Computed values

We ran r2SCAN+rVV10 on CuAuI$_{2}$ (P-42m) and found that its magnetic moment is 0.00 μB per atom.

When Lu$_{3}$TaN$_{4}$ (Pm-3m) is calculated with r²SCAN, the shear modulus μ is 172 GPa and the E-modulus is 410 GPa.

When BeGaAsTe (R3m) is calculated with HSE06, the calculated E$_{g}$ (direct) is 1.73 eV.

When Ba$_{3}$MgZn$_{2}$Si$_{3}$ (P-62m) is calculated with r²SCAN, the mass density is 4.28 g/cc, the decomposition energy (negative if stable) is 53 meV/atom, the cohesion energy is 3.17 eV/atom and the N(E$_{F}$) is 0.18 per eV per atom.

When bismuth oxide (Bi$_{2}$O$_{3}$) (P4/nmm) is calculated with HSE06+D3, the volume per atom is 16.0 Å³/atom. In the lab, Bi2O3 (P-421c) shows a volume of 16.88 Å³/atom (diffraction).

When KNaSO$_{4}$ (I-4) is calculated with HSE06, the magnetic moment is 0.00 μB per atom.

When TlMoF$_{4}$ (Immm) is calculated with r²SCAN, the ΔH$_{f}$ is -2.42 eV/atom.

We ran r²SCAN on CaBe2Ge2-type SrPt$_{2}$As$_{2}$ and found that its ΔH$_{f}$ is -0.84 eV/atom.

We ran PBE on gadolinium dioxymonocyanamide (Gd$_{2}$O$_{2}$(CN$_{2}$)) (P-3m1) and found that its mass density is 6.21 g/cc, its decomposition energy (negative if stable) is -65 meV/atom and its cohesion energy is 6.69 eV/atom.

We ran PBE on BaSr$_{5}$Sn$_{3}$ (Imm2) and found that its calculated band-gap energy is 0.39 eV.

When Cr$_{3}$AlB$_{4}$ (Pmmm) is calculated with PBE, the volume per atom is 8.7 Å³/atom. In the lab, it shows a volume of 8.83 Å³/atom (diffraction).

When Sr$_{3}$Co$_{2}$O$_{5}$Cl$_{2}$ (Ccce) is calculated with r2SCAN+U, the magnetic moment is 0.00 μB per atom.